{"formula": "Pt3Au2Ga8", "sg": "Cmmm", "xc": "r2SCAN", "volume [Å³/atom]": 17.4}
{"formula": "K2GeTe4", "sg": "P21/c, no. 14", "measured": "volume 37.42 Å³/atom (diffraction)", "xc": "r2SCAN+rVV10", "volume [Å³/atom]": 36.7}
{"formula": "K2CeCuCl8", "sg": "P-1, no. 2", "xc": "r2SCAN+U+rVV10", "volume [Å³/atom]": 28.1}
{"formula": "PdPt2Ga2", "sg": "R-3m, no. 166", "xc": "r2SCAN", "volume [Å³/atom]": 14.9}
{"formula": "Ni3Pt4Ga", "sg": "I4/mmm, no. 139", "xc": "r2SCAN", "volume [Å³/atom]": 13.4}
{"formula": "Ba2(BO3)I", "sg": "P-3m1, no. 164", "xc": "r2SCAN", "volume [Å³/atom]": 22.8}
{"formula": "C14H21NO4", "sg": "P-1, no. 2", "xc": "r2SCAN+rVV10", "volume [Å³/atom]": 8.3}
{"formula": "Ce3NpO8", "sg": "R-3m, no. 166", "xc": "r2SCAN+U", "volume [Å³/atom]": 13.4}
{"formula": "Rb5GdCr4O16", "sg": "P2/m, no. 10", "xc": "r2SCAN", "volume [Å³/atom]": 16.5}
{"formula": "V12Al3C8", "sg": "P63/mcm, no. 193", "xc": "r2SCAN", "volume [Å³/atom]": 10.8}
{"formula": "Sr2SnBi2", "sg": "P4/mbm", "xc": "r2SCAN+rVV10", "volume [Å³/atom]": 34.2}
{"formula": "Rb2(NH3)2C2", "sg": "C2/m, no. 12", "xc": "r2SCAN", "volume [Å³/atom]": 12.5}